DFT-PBE gives LuYO$_{3}$ [P3m1, no. 156] (at the lattice parameters of LaYO$_{3}$) a calculated minimum vertical band gap of 3.659 eV. PBEsol+D3 predicts that orthorhombic SiSe2 [Ibam] (remark: doubtful: it relaxed to a cell whose proportions differ from the given one's by over 8%) has a wavenumber of the lowest-lying optical phonon at the Brillouin zone centre (negative if imaginary) of 64.50 1/cm. r2SCAN+rVV10 gives Mg$_{3}$Zn$_{2}$O$_{5}$ [R$\bar{3}$m, no. 166] (2 GPa) a cell volume per atom of 9.3 A^3/atom. DFT (r2SCAN) predicts that TaNb$_{3}$As$_{2}$P$_{2}$ [Cm, no. 8] (-2% (001) biaxial strain) has a cell volume per atom of 16.3 A^3/atom. DFT (LDA) predicts that PdP$_{2}$ [C2/c, no. 15] (+1.5% (001) biaxial strain) (remark: without LO-TO splitting) has a maximum zone-center phonon frequency (no LO-TO splitting) of 464 1/cm. DFT (LDA) gives FeCo$_{3}$Si$_{4}$ [R3, no. 146] a calculated E$_{gap}$ of 0.00 eV. DFT-PBE gives CoZn$_{2}$O$_{3}$ [Cmc2$_{1}$, no. 36] (AFM stacking of FM (001) layers) a magnetic moment per atom of 0.00 μ_B/atom. PET-OMat-S (machine-learned potential) gives GeBi$_{2}$Se$_{2}$Te$_{2}$ [I$\bar{4}$m2, no. 119] a cell volume per atom of 31.6 A^3/atom. HSE06@PBE gives Ta$_{2}$O$_{5}$ [Pbam, no. 55] (+2.25% [010]/[100] shear strain) a calculated E$_{gap}$ of 4.81 eV. Experiment gives unstrained Ta2O5 (phase not stated) a band gap of 4.1 eV (approximate value). r2SCAN+rVV10 gives body-centered tetragonal ZnO (remark: doubtful: it includes the strain energy of another functional's geometry) an E$_{f}$ of -1.65 eV per atom. Measurements on ZnO (hexagonal, P63mc) find a formation enthalpy of -350.5 kJ/mol, or -1.816 eV/atom (298 K). PET-MAD-S 1.6 (machine-learned potential) predicts that NaZnP [P6$_{3}$mc, no. 186] has a wavenumber of the lowest-lying optical phonon at the Brillouin zone centre (negative if imaginary) of 35.72 1/cm. AM05 predicts that HfGeSi$_{2}$O$_{8}$ [Imm2, no. 44] (10 GPa) has a hole effective mass (harmonic mean over directions) of 1.519 mₑ. DFT-PBEsol predicts that a freestanding sheet of CuSnO$_{2}$ (+0.75% in-plane biaxial strain) has a vacuum work function of 5.30 eV. GW (G0W0 from PBE) gives TiSiO$_{4}$ [Cmmm, no. 65] (-1% uniaxial strain parallel to [001]) a calculated E$_{gap}$ of 2.71 eV. GW (G0W0 from PBE) predicts that InBN2 [P3m1] (on the lattice of GaBN2) has a calculated minimum vertical band gap of 2.594 eV. DFT (r2SCAN) gives isoferroplatinum (FePt$_{3}$) (remark: not the ground state; without LO-TO splitting) a maximum zone-center phonon frequency (no LO-TO splitting) of 187 1/cm. r2SCAN+D3(BJ) predicts that LaTe2 [P63/mmc] has a cell volume per atom of 37.7 A^3/atom. Experiment gives LaTe2 (P4/nmm) a volume of 31.74 Å³/atom (diffraction). LDA (VWN) gives Co$_{2}$Ag [P$\bar{3}$m1, no. 164] a magnetic moment per atom of 1.10 μ_B/atom. DFT (r2SCAN) predicts that ZrO$_{2}$ [Pbcn, no. 60] has an effective mass of electrons of 1.57 mₑ. rev-vdW-DF2 predicts that Zn2SbBr [P3m1] (same cell size and shape as Zn2AsBr) has an electronic DOS in a window of about ±0.2 eV centered on the Fermi energy of 0.155 states/eV per atom. DFT (LDA) predicts that rutile SnO$_{2}$ (-0.8% (001) biaxial strain) has a wavenumber of the lowest-lying optical phonon at the Brillouin zone centre (negative if imaginary) of 86.37 1/cm. rev-vdW-DF2 gives beta-MgCl$_{2}$ [P$\bar{3}$m1, no. 164] a wavenumber of the lowest-lying optical phonon at the Brillouin zone centre (negative if imaginary) of 158.6 1/cm. DFT-PBEsol gives B2 YZn [Pm-3m] a mass per unit volume of 5.867 g cm⁻³, an avg. NN distance r$_{NN}$ of 3.050 angstrom, a lattice parameter along the a axis of 3.521 angstrom and a ⟨d⟩ from the Y site to its 8 NNs of 3.050 angstrom. In experiments on it, a = 3.558 Å (β' (ordered beta-brass type), single crystal, 4.2 K, X-ray diffraction). AM05 predicts that LuAuGe [P6$_{3}$mc, no. 186] (uniaxial ε_[11$\bar{2}$0] = +1.5%, ε$_{⊥}$ = 0) (remark: doubtful) has an electronic DOS in a window of about ±0.2 eV centered on the Fermi energy of 0.146 states/eV per atom. DFT (r2SCAN) gives AlB2-type ScB2 [P6/mmm] (at 6 GPa) an electronic DOS in a window of about ±0.2 eV centered on the Fermi energy of 0.274 states/eV per atom and a ⟨v$_{F}$⟩ of 6.393 10⁵ m/s. PET-MAD-S 1.6 (machine-learned potential) gives Mg$_{2}$CdZnS$_{4}$ [Cm, no. 8] a wavenumber of the lowest-lying optical phonon at the Brillouin zone centre (negative if imaginary) of 59.24 1/cm. LAK predicts that HfTiBN [R3m] has an electronic DOS in a window of about ±0.2 eV centered on the Fermi energy of 0.210 states/eV per atom and a ⟨v$_{F}$⟩ of 4.676 10⁵ m/s. PET-MAD-S 1.6 (machine-learned potential) predicts that Ag$_{2}$CuSn [Pmn2$_{1}$, no. 31] (-1.2% (001) biaxial strain) has a cell volume per atom of 17.1 A^3/atom. DFT-PBE gives NiMn [P4/mmm] (on the lattice of PtMn) a magnetic moment per atom of 0.00 μ_B/atom. DFT (r2SCAN) predicts that zincblende GaP has a calculated E$_{gap}$ of 1.85 eV. In the lab, GaP (F-43m) shows a band gap of 2.26 eV (300 K). r2SCAN+rVV10 predicts that CoNi3GeSi3 [Pm] (at 6 GPa) has an electronic DOS in a window of about ±0.2 eV centered on the Fermi energy of 0.247 states/eV per atom. LAK predicts that CdMgPt$_{4}$ [P$\bar{6}$, no. 174] (remark: doubtful: it includes the strain energy of another functional's geometry) has an E$_{f}$ of -0.39 eV per atom.